Computed values

We ran HSE06 on trigonal Eu1 Mg5 Sb4 (P-3m1, #164) and found that its calculated Eg^dir is 1.44 eV.
When orthorhombic As2 Cs2 Mg1 Zn1 (Ibam, #72) is calculated with HSE06, the calculated Eg^dir is 1.30 eV and the calculated band gap including spin-orbit coupling is 1.17 eV.
We ran GW (G0W0 from r²SCAN) on MgHgCd2Se4 (I-42m) and found that its calculated Eg^dir is 1.87 eV, its quasiparticle weight at the valence band maximum is 0.76, its QP weight at the CBM is 0.80, its calculated band gap including spin-orbit coupling is 1.77 eV and its calculated direct band gap with SOC is 1.77 eV.
We ran HSE06 on monoclinic Cs2 La2 Se6 Zr1 (C2/m, #12) and found that its calculated Eg^dir is 2.70 eV, its calculated band gap including spin-orbit coupling is 2.38 eV and its calculated direct band gap with SOC is 2.68 eV.
We ran HSE06 on trigonal Fr1 Gd1 Mo2 O8 (P-3m1, #164) and found that its calculated Eg^dir is 5.54 eV and its calculated band gap including spin-orbit coupling is 5.46 eV.
We ran HSE06 on monoclinic Br2 I4 Pa1 Tl2 (C2/m, #12) and found that its calculated Eg^dir is 2.94 eV.
We ran HSE06 on triclinic C14H14N4O6 (P-1, #2) and found that its calculated Eg^dir is 2.61 eV and its calculated band gap including spin-orbit coupling is 2.61 eV.
We ran HSE06 on monoclinic Gd2 Mg1 O6 Rh1 (P21/c, #14) and found that its calculated Eg^dir is 1.49 eV.
We ran HSE06 on triclinic K1 O12 P1 S2 Sb2 (P-1, #2) and found that its calculated Eg^dir is 5.67 eV, its calculated band gap including spin-orbit coupling is 5.56 eV and its calculated direct band gap with SOC is 5.60 eV.
When monoclinic O4 Ta1 Y1 (P21/c, #14) is calculated with HSE06, the calculated Eg^dir is 5.52 eV, the calculated band gap including spin-orbit coupling is 5.37 eV and the calculated direct band gap with SOC is 5.45 eV. Experimentally, O4 Ta1 Y1 (C2/c) has a band gap of 5.0 eV (transmittance). Experimentally, O4 Ta1 Y1 (phase not stated) has an optical gap of 5.1 eV (absorbance spectrum).
When CsSi (I41/acd) is calculated with HSE06, the calculated Eg^dir is 1.77 eV and the calculated band gap including spin-orbit coupling is 1.75 eV.
When monoclinic Ca1 K2 O4 Rh1 (P2/m, #10) is calculated with HSE06, the calculated Eg^dir is 1.34 eV.